Calculated properties

PBEsol + spin-orbit coupling predicts that HfRuSb (space group F-43m) has an EPC constant λ of 0.62, a proportion of the total e-ph coupling strength λ carried by the three lowest-lying branches of 45 %, a superconducting transition temperature of 2.6 K, an anisotropic superconducting transition temperature of 2.6 K, a McMillan T_c of 2.9 K and a Tc (Allen-Dynes) of 2.9 K. r²SCAN gives Pd₃YS₄ (space group Pm3̄n, #223) an EPC constant λ of 0.61, a proportion of the total e-ph coupling strength λ carried by the three lowest-lying branches of 13 %, a superconducting transition temperature of 2.3 K, an anisotropic superconducting transition temperature of 2.3 K, a McMillan T_c of 2.6 K and a Tc (Allen-Dynes) of 2.7 K. r²SCAN predicts that tetragonal molybdenum digermanide has an EPC constant λ of 0.11, a proportion of the total e-ph coupling strength λ carried by the three lowest-lying branches of 25 %, a superconducting transition temperature of 0.00 K, an anisotropic superconducting transition temperature of 0.00 K, a renormalized Sommerfeld coefficient γ_0(1 + λ_ep) of 0.77 mJ/(K² mol of formula units) and a N(E_F) for both spins of 0.10 per eV per atom. r²SCAN gives shandite-type In₂Ni₃S₂ an EPC constant λ of 0.25, a proportion of the total e-ph coupling strength λ carried by the three lowest-lying branches of 20 %, a superconducting transition temperature of 0.00 K, an anisotropic superconducting transition temperature of 0.00 K, a renormalized Sommerfeld coefficient γ_0(1 + λ_ep) of 8.2 mJ/(K² mol of formula units) and a N(E_F) for both spins of 0.40 per eV per atom. r²SCAN predicts that D019 GaTi₃ (space group P6₃/mmc, #194) has an EPC constant λ of 0.27, a proportion of the total e-ph coupling strength λ carried by the three lowest-lying branches of 17 %, a superconducting transition temperature of 0.00 K, an anisotropic superconducting transition temperature of 0.00 K, a renormalized Sommerfeld coefficient γ_0(1 + λ_ep) of 6.5 mJ/(K² mol of formula units) and a N(E_F) for both spins of 0.54 per eV per atom. Experimentally, NiYSi3 (Cmmm) has an electron–phonon coupling constant of 0.43 (orthorhombic Cmmm, single crystal, by McMillan's formula, specific heat and Tc) and a superconducting temperature of 1.36 K (by magnetisation, heat capacity and resistivity, on single crystals). r²SCAN predicts that NiYSi₃ (space group Cmmm, #65) has an EPC constant λ of 0.49, a proportion of the total e-ph coupling strength λ carried by the three lowest-lying branches of 30 %, a superconducting transition temperature of 1.3 K, an anisotropic superconducting transition temperature of 2.4 K, a McMillan T_c of 1.4 K and a Tc (Allen-Dynes) of 1.4 K. When CuLaSb2 (P4/nmm) is measured, the superconducting temperature is 1 K (by resistivity, magnetisation and heat capacity, on a single crystal). r²SCAN predicts that CuLaSb₂ (space group P4/nmm, #129) has an EPC constant λ of 0.52, a proportion of the total e-ph coupling strength λ carried by the three lowest-lying branches of 38 %, a superconducting transition temperature of 0.72 K, an anisotropic superconducting transition temperature of 1.2 K, a McMillan T_c of 0.87 K and a Tc (Allen-Dynes) of 0.89 K. r²SCAN predicts that Ga₆PtLa (space group P4/mmm, #123) has an EPC constant λ of 0.44, a proportion of the total e-ph coupling strength λ carried by the three lowest-lying branches of 25 %, a superconducting transition temperature of 0.42 K, an anisotropic superconducting transition temperature of 0.46 K, a McMillan T_c of 0.51 K and a Tc (Allen-Dynes) of 0.52 K. PBEsol + spin-orbit coupling predicts that AlNbIr₂ (space group P4/mmm, #123) has an EPC constant λ of 0.46, a proportion of the total e-ph coupling strength λ carried by the three lowest-lying branches of 50 %, a superconducting transition temperature of 0.80 K, an anisotropic superconducting transition temperature of 1.4 K, a McMillan T_c of 0.90 K and a Tc (Allen-Dynes) of 0.91 K. r²SCAN predicts that YZnGe (space group P63/mmc) has an EPC constant λ of 0.19, a proportion of the total e-ph coupling strength λ carried by the three lowest-lying branches of 13 %, a superconducting transition temperature of 0.00 K, an anisotropic superconducting transition temperature of 0.00 K, a renormalized Sommerfeld coefficient γ_0(1 + λ_ep) of 1.5 mJ/(K² mol of formula units) and a N(E_F) for both spins of 0.17 per eV per atom. r²SCAN gives Au₂La (space group P6/mmm, #191) an EPC constant λ of 0.65, a proportion of the total e-ph coupling strength λ carried by the three lowest-lying branches of 55 %, a superconducting transition temperature of 1.2 K, an anisotropic superconducting transition temperature of 1.3 K, a McMillan T_c of 1.4 K and a Tc (Allen-Dynes) of 1.4 K. r²SCAN gives Al₈C₃N₄ (space group R3̄m, #166) an EPC constant λ of 0.25, a proportion of the total e-ph coupling strength λ carried by the three lowest-lying branches of 12 %, a superconducting transition temperature of 0.00 K, an anisotropic superconducting transition temperature of 7.2 K, a renormalized Sommerfeld coefficient γ_0(1 + λ_ep) of 4.0 mJ/(K² mol of formula units) and a N(E_F) for both spins of 0.09 per eV per atom. r²SCAN gives In₃BiTe₂ (space group I4/mmm, #139) an EPC constant λ of 0.61, a proportion of the total e-ph coupling strength λ carried by the three lowest-lying branches of 23 %, a superconducting transition temperature of 1.4 K, an anisotropic superconducting transition temperature of 1.5 K, a McMillan T_c of 1.6 K and a Tc (Allen-Dynes) of 1.6 K. r²SCAN gives ullmannite-type PdSbS an EPC constant λ of 0.28, a proportion of the total e-ph coupling strength λ carried by the three lowest-lying branches of 11 %, a superconducting transition temperature of 0.00 K, an anisotropic superconducting transition temperature of 0.00 K, a renormalized Sommerfeld coefficient γ_0(1 + λ_ep) of 3.0 mJ/(K² mol of formula units) and a N(E_F) for both spins of 0.33 per eV per atom. r²SCAN gives In₂PtSr (space group Cmcm, #63) an EPC constant λ of 0.33, a proportion of the total e-ph coupling strength λ carried by the three lowest-lying branches of 27 %, a superconducting transition temperature of 0.00 K, an anisotropic superconducting transition temperature of 0.00 K, a renormalized Sommerfeld coefficient γ_0(1 + λ_ep) of 5.1 mJ/(K² mol of formula units) and a N(E_F) for both spins of 0.40 per eV per atom. GGA-PBEsol gives NiPt (space group Pmma) a spin-resolved e-ph coupling parameter λ (minority spin) of 0.55 and an electron–phonon transport coupling constant λ_tr for minority-spin carriers of 0.64.